{"compound": "diopside (CaMgSi2O6)", "method": "SevenNet-0 (machine-learned potential)", "volume [Å^3/atom]": 11.4, "experiment": "volume = 10.98 Å³/atom (diffraction)"}
{"compound": "MnFe2Ni9", "space_group": "P-3m1", "system": "biaxially strained by +4.5% in the (0001) plane", "method": "PET-OMat-S (machine-learned potential)", "volume [Å^3/atom]": 11.8}
{"compound": "WMoSe3Te", "space_group": "P3m1", "method": "rev-vdW-DF2", "volume [Å^3/atom]": 21.7}
{"compound": "Ga3Al3As5Sb", "space_group": "Cm", "system": "biaxially strained by +2% in the (001) plane", "method": "MACE-MPA-0+D3(BJ) (machine-learned potential)", "volume [Å^3/atom]": 24.3}
{"compound": "ordered Cd0.5Zn0.5S", "space_group": "P3m1", "method": "PET-OMAD-S (machine-learned potential)", "volume [Å^3/atom]": 21.9}
{"compound": "Pb2SnTiO6", "space_group": "P4mm", "method": "LDA", "volume [Å^3/atom]": 12.7}
{"compound": "WMoS2Se2", "space_group": "Cm", "system": "biaxially strained by +1% in the (100) plane", "method": "LDA", "volume [Å^3/atom]": 18.8}
{"compound": "Ge3C", "space_group": "P3m1", "method": "GGA-PBEsol", "volume [Å^3/atom]": 17.1}
{"compound": "In2BSb3", "space_group": "Imm2", "method": "r²SCAN", "volume [Å^3/atom]": 28.7}
{"compound": "Li5TaO5", "space_group": "C2/m", "method": "GGA-PBE", "volume [Å^3/atom]": 9.9}
{"compound": "ordered SnS1.5Se0.5", "space_group": "P3m1", "system": "biaxially strained by -1.2% in the (0001) plane", "method": "PBE+D3(BJ)", "volume [Å^3/atom]": 23.0}
{"compound": "GdB2C2", "space_group": "P4/mbm", "method": "PBE+U", "volume [Å^3/atom]": 10.6}
{"compound": "Co4HfNbSi4", "space_group": "Cmmm", "system": "+0.8% biaxial strain in the (010) plane", "method": "GGA-PBE", "volume [Å^3/atom]": 13.3}
{"compound": "Cd2HgS3", "space_group": "P3m1", "method": "LDA", "volume [Å^3/atom]": 24.5}
{"compound": "ZrSeTe", "space_group": "P3m1", "method": "optB88-vdW", "volume [Å^3/atom]": 28.9}
{"compound": "RuCo2NiSi8", "space_group": "Cm", "system": "under 4 GPa", "method": "PET-OMAD-S (machine-learned potential)", "volume [Å^3/atom]": 12.9}
{"compound": "ordered Zr1.5Ti0.5N", "space_group": "Pm", "method": "PET-MAD-S 1.6 (machine-learned potential)", "volume [Å^3/atom]": 15.2}
{"compound": "Ti2Sn3S5Se5", "space_group": "P3m1", "system": "biaxially strained by +1.5% in the (0001) plane", "method": "PET-OMAD-S+D3(BJ) (machine-learned potential)", "volume [Å^3/atom]": 21.2}
{"compound": "tetragonal perovskite LiLaTi2O6", "method": "r²SCAN", "volume [Å^3/atom]": 11.6}
{"compound": "CaMgSeTe", "space_group": "R3m", "method": "PET-OMat-S (machine-learned potential)", "volume [Å^3/atom]": 26.6}
{"compound": "C14 TiMn2", "system": "-3% axial strain in the [1-100] direction", "method": "PET-OMAD-S (machine-learned potential)", "volume [Å^3/atom]": 12.1, "experiment": "unstrained TiMn2 (P63/mmc): volume = 13.38 Å³/atom (diffraction)"}
{"compound": "simple cubic Ge", "method": "vdW-DF-C09", "volume [Å^3/atom]": 19.8, "experiment": "Ge (Fd-3m): volume = 22.63 Å³/atom (diffraction)"}
{"compound": "TiMoVN3", "space_group": "Imm2", "system": "under 3 GPa", "method": "MACE-MPA-0 (machine-learned potential)", "volume [Å^3/atom]": 9.3}
{"compound": "AgAsSe2", "space_group": "R-3m", "system": "at 1.5 GPa", "method": "r²SCAN", "volume [Å^3/atom]": 21.0, "experiment": "AgAsSe2 (R-3m) at ambient pressure: volume = 22.54 Å³/atom (diffraction)"}
{"compound": "trigonal Te", "space_group": "P3221", "method": "r²SCAN", "volume [Å^3/atom]": 36.1, "experiment": "volume = 34.00 Å³/atom (diffraction)"}
{"compound": "Ca2SbF", "space_group": "P4/mmm", "method": "GGA-PBEsol", "volume [Å^3/atom]": 24.1}
{"compound": "alpha-GaN", "system": "biaxially strained by +1.2% in the (11-20) plane", "method": "Tersoff (force field)", "volume [Å^3/atom]": 11.5, "experiment": "unstrained GaN (P63mc): volume = 11.52 Å³/atom (diffraction)"}
{"compound": "Cs3BrI2", "space_group": "P4/mmm", "system": "+0.5% biaxial strain in the (001) plane", "method": "GGA-PBEsol", "volume [Å^3/atom]": 43.7}
{"compound": "CuAu-ordered Al0.5Ga0.5N", "space_group": "P-4m2", "method": "TPSS", "volume [Å^3/atom]": 11.1}
{"compound": "rutile-type ZrO2", "space_group": "P42/mnm", "method": "SevenNet-0 (machine-learned potential)", "volume [Å^3/atom]": 13.3, "experiment": "ZrO2 (P21/c): volume = 11.74 Å³/atom (diffraction)"}
{"compound": "Cd2Bi", "space_group": "P63/mmc", "method": "MACE-MPA-0 (machine-learned potential)", "volume [Å^3/atom]": 27.1}
{"compound": "NiAgIn3", "space_group": "P3m1", "method": "PET-MAD-S 1.6 (machine-learned potential)", "volume [Å^3/atom]": 19.8}